Simulation summary

Within PBEsol, Sr2Au3Sn4Ge (space group P-4m2) is found to have a cell parameter a of 4.672 Å and a c lattice constant of 11.38 Å.
Within r2SCAN, the Nb_Al defect (15-fold site) in Fe3Al2Si3 (space group P-1) (sublattice concentration 1/8) is found to have a cell parameter a of 4.579 Å, a b of 6.322 Å, a c lattice constant of 7.427 Å, a mean dopant–neighbour distance over the 15 closest atoms of 2.800 Å and a volumetric strain based on volume per atom of 1.339 %.
ordered WS0.5Te1.5 (space group Pm) was studied in r²SCAN+D3(BJ), where its cell parameter a equals 6.138 Å, its b equals 3.407 Å, its c lattice constant equals 14.21 Å and its conventional unit cell angle β equals 94.06 °.
The Ru_Cu defect in CuPN2 (space group I-42d) (sublattice concentration 1/8) was studied in r2SCAN, where its cell parameter a equals 4.491 Å, its c lattice constant equals 7.709 Å, its mean dopant–neighbour distance over the 4 closest atoms equals 2.182 Å and its volumetric strain based on volume per atom equals 1.571 %.
Within r2SCAN, the Si_As defect (site 2 of 2) in Ga7PAs2Sb4 (space group Cm) (sublattice concentration 1/6) is found to have a cell parameter a of 7.212 Å, a b of 4.153 Å, a c lattice constant of 24.13 Å, a mean dopant–neighbour distance over the 4 closest atoms of 2.420 Å and a volumetric strain based on volume per atom of -0.571 %.
The Al_Cu defect (site 1 of 2) in kesterite Cu2ZnSnSe4 (sublattice concentration 1/8) was studied in r2SCAN, where its cell parameter a equals 5.749 Å, its c lattice constant equals 11.45 Å, its mean dopant–neighbour distance over the 4 closest atoms equals 2.428 Å and its volumetric strain based on volume per atom equals 2.331 %.
Within r2SCAN, Ta2Nb5V5 (space group P2/m) is found to have a cell parameter a of 5.594 Å, a b of 4.398 Å, a c lattice constant of 7.890 Å, a volumetric mass density of 9.250 g/cm^3, an average nearest-neighbor distance of 2.706 Å and a conventional unit cell angle β of 90.63 °.
Within r2SCAN, the Au_Cu defect (site 4 of 5) in CoCu7 (space group P2/m) (sublattice concentration 1/28) is found to have a cell parameter a of 4.411 Å, a b of 2.541 Å, a c lattice constant of 8.462 Å, a mean dopant–neighbour distance over the 12 closest atoms of 2.604 Å and a volumetric strain based on volume per atom of 1.832 %.
Within rev-vdW-DF2, the Cl_Br defect in AcHBrI (space group R3m) (sublattice concentration 1/7) is found to have a cell parameter a of 4.316 Å, a c lattice constant of 22.13 Å, a mean dopant–neighbour distance over the 6 closest atoms of 3.047 Å and a volumetric strain based on volume per atom of -0.633 %.
The Ir_Co defect (next to 8 Co and 4 Cr) in CrCo3 (space group P4/mmm) (sublattice concentration 1/24) was studied in r2SCAN (remark: doubtful), where its cell parameter a equals 2.518 Å, its c lattice constant equals 7.255 Å, its mean dopant–neighbour distance over the 12 closest atoms equals 2.578 Å and its volumetric strain based on volume per atom equals 5.254 %.
Ca3IrIn3Ge2 (space group P-62m) was studied in r2SCAN, where its cell parameter a equals 7.353 Å, its c lattice constant equals 4.376 Å, its volumetric mass density equals 6.500 g/cm^3, its average nearest-neighbor distance equals 2.899 Å and its shortest interatomic distance d_min equals 2.825 Å.
BaAg2Al (space group P63/mmc) was studied in r2SCAN, where its cell parameter a equals 4.630 Å and its c lattice constant equals 11.59 Å.
In4Ga2B2As7N (space group Cm) (intermediate pair) was studied in r2SCAN, where its cell parameter a equals 13.82 Å, its b equals 7.770 Å, its c lattice constant equals 13.64 Å and its shortest N···N pair distance d_min equals 4.853 Å.
Within r2SCAN, Hg3Zn2Se2Te3 (space group Cm) is found to have a cell parameter a of 14.63 Å, a b of 4.371 Å, a c lattice constant of 10.78 Å, a volumetric mass density of 7.074 g/cm^3, an average nearest-neighbor distance of 2.602 Å and a conventional unit cell angle β of 119.9 °.
double perovskite Ba2MgUO6 was studied in PBEsol, where its cell parameter a equals 8.344 Å. When Ba2MgUO6 (Fm-3m) is measured, a = 8.381 Å (experimental value quoted from Galasso).
The Na_Ba defect (6-fold site) in gurimite (Ba3V2O8) (sublattice concentration 1/6) was studied in r2SCAN, where its cell parameter a equals 5.782 Å, its c lattice constant equals 21.25 Å, its mean dopant–neighbour distance over the 6 closest atoms equals 2.745 Å and its volumetric strain based on volume per atom equals -0.706 %.
Ni6ZnSn (space group P-6m2) was studied in r2SCAN, where its cell parameter a equals 5.148 Å and its c lattice constant equals 4.125 Å.
SrGaN (space group P4/nmm) was studied in r2SCAN, where its cell parameter a equals 3.809 Å, its c lattice constant equals 7.755 Å, its volumetric mass density equals 5.057 g/cm^3, its average nearest-neighbor distance equals 2.105 Å and its shortest interatomic distance d_min equals 1.846 Å.
Within r2SCAN, the Lu_Y defect (next to 2 Ir and 4 Te) in Y4IrTe3 (space group Cmmm) (sublattice concentration 1/16) is found to have a cell parameter a of 8.847 Å, a b of 12.28 Å, a c lattice constant of 4.213 Å, a mean dopant–neighbour distance over the 6 closest atoms of 3.053 Å and a volumetric strain based on volume per atom of -0.321 %.
Within r2SCAN, the Ga_In defect in NbVInC (space group P-3m1) (12.5% Ga-doped) is found to have a cell parameter a of 3.107 Å, a c lattice constant of 13.81 Å, a mean dopant–neighbour distance over the 12 closest atoms of 3.010 Å and a volumetric strain based on volume per atom of -1.435 %.
Cu5Zn2Ga (space group I4/mmm) was studied in PBEsol, where its cell parameter a equals 3.687 Å, its c lattice constant equals 14.35 Å, its volumetric mass density equals 8.821 g/cm^3, its average nearest-neighbor distance equals 2.563 Å and its mean interatomic distance between zinc and its 12 nearest neighbouring atoms equals 2.590 Å.
Within r2SCAN, the As_Se defect (site 2 of 2) in Ca5MnSe6 (space group C2/m) (sublattice concentration 1/18) is found to have a cell parameter a of 7.170 Å, a b of 12.42 Å, a c lattice constant of 7.173 Å, a mean dopant–neighbour distance over the 6 closest atoms of 2.913 Å and a volumetric strain based on volume per atom of -0.157 %.
Sr2Rh5Ge4 (space group Fmmm) was studied in r2SCAN, where its cell parameter a equals 5.783 Å, its b equals 10.11 Å and its c lattice constant equals 14.22 Å.
Within r2SCAN, the N_C defect (site 1 of 4) in ordered Sn0.125Si0.875C (space group C2) (sublattice concentration 1/24) is found to have a cell parameter a of 9.908 Å, a b of 4.436 Å, a c lattice constant of 8.846 Å, a mean dopant–neighbour distance over the 4 closest atoms of 1.933 Å and a volumetric strain based on volume per atom of -0.528 %.
Within HSE06, the P_S defect in Na2HSI (space group P21/m) (sublattice concentration 1/8) is found to have a cell parameter a of 7.247 Å, a b of 4.563 Å, a c lattice constant of 7.851 Å, a mean nearest-neighbor distance d_NN of the dopant site of 1.429 Å and a volumetric strain based on volume per atom of 0.908 %.
Within PBEsol, the Bi_Ge defect in Nb2Mn3Ge (space group P63/mmc) (16.7% Bi-doped) is found to have a cell parameter a of 4.864 Å, a c lattice constant of 7.970 Å, a mean dopant–neighbour distance over the 6 closest atoms of 2.592 Å and a volumetric strain based on volume per atom of 2.199 %.
Within r2SCAN, the F_O defect (next to 2 Al and 1 As) in AlAsO4 (space group Cmmm) (sublattice concentration 1/32) is found to have a cell parameter a of 6.064 Å, a b of 6.315 Å, a c lattice constant of 2.847 Å, a mean dopant–neighbour distance over the 3 closest atoms of 1.973 Å and a volumetric strain based on volume per atom of 1.518 %.
Sc5Te3 (space group P-31m) was studied in r2SCAN, where its cell parameter a equals 8.515 Å and its c lattice constant equals 5.790 Å.
Pt4Cu (space group R-3m) was studied in r2SCAN, where its cell parameter a equals 2.747 Å, its c lattice constant equals 33.69 Å, its volumetric mass density equals 19.10 g/cm^3, its average nearest-neighbor distance equals 2.673 Å and its shortest interatomic distance d_min equals 2.625 Å.
Within PBEsol, the Hf_Ti defect in TiBi4 (space group C2/c) (sublattice concentration 1/6) is found to have a cell parameter a of 9.246 Å, a b of 13.43 Å, a c lattice constant of 5.804 Å, a mean dopant–neighbour distance over the 10 closest atoms of 3.003 Å and a volumetric strain based on volume per atom of 0.836 %.
Fe3CoNi3 (space group R3m) was studied in PBEsol, where its cell parameter a equals 2.466 Å, its c lattice constant equals 42.83 Å, its volumetric mass density equals 8.894 g/cm^3, its average nearest-neighbor distance equals 2.463 Å and its shortest interatomic distance d_min equals 2.459 Å.
Within r2SCAN, Rh3In4 (space group R-3m) is found to have a cell parameter a of 4.506 Å and a c lattice constant of 21.86 Å.